At the r²SCAN level, orthorhombic Sn₇Ti₃O₂₀ (space group Cmmm) shows a maximum directional lattice thermal conductivity at 300 K from the Boltzmann transport equation with r2SCAN of 18.67 W/(m·K).

At the r2SCANh level, scheelite-type lead tungsten oxide (space group I4₁/a) (remark: without LO-TO splitting) shows an ω_max(Γ) of 936 cm⁻¹. Experimentally, PbWO4 (I41/a) has a highest zone-centre phonon of 906 cm⁻¹ (scheelite, 300 K, Raman scattering).